First-principles data

cubic ReMoO₆ (space group Fm3̄m); r²SCAN; V/N: 13 Å^3/atom
cubic Ni₁₆Zr₆Si₇ (space group Fm3̄m); r²SCAN; V/N: 13 Å^3/atom
cubic spinel In₂ZnO₄; r²SCAN; V/N: 13 Å^3/atom
trigonal Ga₂Pt₂Mg₃Ca (space group P3m1); GGA-PBEsol; V/N: 19 Å^3/atom
rhombohedral Sn₂O₃ (space group R3̄); optB86b-vdW; V/N: 17 Å^3/atom
CrMnB3 (space group Cmcm); r²SCAN; V/N: 10 Å^3/atom
In8AlAs9 (space group I-4m2); r2SCAN+rVV10; V/N: 27 Å^3/atom
YBe2B13 (space group C2/m); r2SCAN+rVV10; V/N: 8 Å^3/atom
tetragonal Bi₂Pd₅ (space group I4̄2d); r²SCAN; V/N: 20 Å^3/atom
monoclinic CdPm₃₁N₃₁S (space group Cm); HSEsol; V/N: 16 Å^3/atom
orthorhombic SnO₂ (space group Pbcn); HSE06; V/N: 12 Å^3/atom [experimental value: SnO2 (P42/mnm): volume = 11.91 Å³/atom (diffraction)]
TcSi7Se8S7F (space group P1); r2SCAN+rVV10; V/N: 25 Å^3/atom
orthorhombic Al₁₂Co₁₀SrLi₇ (space group Amm2); r²SCAN; V/N: 15 Å^3/atom
orthorhombic AlLiCs₂As₂ (space group Ibam); r²SCAN; V/N: 29 Å^3/atom
cubic TiGe (space group P2₁3); r²SCAN; V/N: 16 Å^3/atom
monoclinic Nb₄TiHf₂C₅ (space group C2/m); r²SCAN; V/N: 13 Å^3/atom
orthorhombic RbFrS (space group Pnma); rev-vdW-DF2; V/N: 38 Å^3/atom
monoclinic WLa₂O₆ (space group C2/c); r²SCAN; V/N: 15 Å^3/atom [experimental value: WLa2O6 (Pmn21): volume = 15.04 Å³/atom (298 K, diffraction)]
orthorhombic InRbTeSe (space group Ima2); r2SCAN+rVV10; V/N: 33 Å^3/atom
rhombohedral AuLaO₂ (space group R3̄m); r²SCAN; V/N: 19 Å^3/atom
tetragonal Hf₃GeSi₂O₁₂ (space group I4₁/a); r²SCAN; V/N: 10 Å^3/atom
orthorhombic AgS (space group Pbca); r2SCAN+rVV10; V/N: 20 Å^3/atom
rhombohedral ScSrS₂ (space group R3̄m); r²SCAN; V/N: 22 Å^3/atom
Ni5PdBe4Zn3 (space group I4mm); r²SCAN; V/N: 10 Å^3/atom